{"formula": "rhombohedral AgCuCl2", "sg": "R-3m", "xc": "PBEsol", "remark": "without LO-TO splitting", "ω_max(Γ) [cm⁻¹]": 218}
{"formula": "tetragonal PdCoSi4", "sg": "P4/mmm", "case": "ε_biax = +1.5% in the (001) plane", "xc": "PET-OMAD-S (machine-learned potential)", "remark": "without LO-TO splitting", "ω_max(Γ) [cm⁻¹]": 389}
{"formula": "tetragonal SrLaAlO4", "sg": "I4mm", "xc": "PBEsol", "remark": "without LO-TO splitting", "ω_max(Γ) [cm⁻¹]": 672}
{"formula": "trigonal Pb3GeSn2", "sg": "P3m1", "xc": "PET-OMat-S (machine-learned potential)", "remark": "without LO-TO splitting", "ω_max(Γ) [cm⁻¹]": 185}
{"formula": "cubic CsHgCl3", "sg": "Pm-3m", "case": "+1.5% uniaxial deformation along [110], cell otherwise fixed", "xc": "PBE", "remark": "without LO-TO splitting", "ω_max(Γ) [cm⁻¹]": 187}
{"formula": "cubic ZnTe", "sg": "F-43m", "case": "ε_biax = -1% in the (001) plane", "xc": "PBE", "remark": "without LO-TO splitting", "ω_max(Γ) [cm⁻¹]": 176, "experiment": "unstrained ZnTe (zinc blende, F-43m): highest zone-centre phonon = 177 cm⁻¹ (single crystal, 300 K, off-resonance Raman)"}
{"formula": "cubic ZrO2", "sg": "Fm-3m", "xc": "PBE", "remark": "without LO-TO splitting", "ω_max(Γ) [cm⁻¹]": 548, "experiment": "ZrO2 (monoclinic, P21/c): highest zone-centre phonon = 757 cm⁻¹ (highest Raman-active mode, Raman spectroscopy)"}
{"formula": "tetragonal AlInSb2", "sg": "P-4m2", "case": "+1.5% uniaxial deformation along [001], cell otherwise fixed", "xc": "PET-OMAD-S (machine-learned potential)", "remark": "without LO-TO splitting", "ω_max(Γ) [cm⁻¹]": 298}
{"formula": "trigonal Mo2Se3Te", "sg": "P3m1", "case": "ε_biax = +1.2% in the (0001) plane", "xc": "PBE+D3(BJ)", "remark": "without LO-TO splitting", "ω_max(Γ) [cm⁻¹]": 339}
{"formula": "half-Heusler YPdBi", "xc": "r2SCAN", "remark": "without LO-TO splitting", "ω_max(Γ) [cm⁻¹]": 160}
{"formula": "4H-ZnSe", "xc": "PBEsol", "remark": "without LO-TO splitting", "ω_max(Γ) [cm⁻¹]": 235, "experiment": "ZnSe (zinc blende, F-43m): highest zone-centre phonon = 205 cm⁻¹ (powder, 300 K, Raman scattering)"}
{"formula": "cadmoselite (CdSe)", "case": "+3% uniaxial deformation along [0001], cell otherwise fixed", "xc": "PBE", "remark": "without LO-TO splitting", "ω_max(Γ) [cm⁻¹]": 162}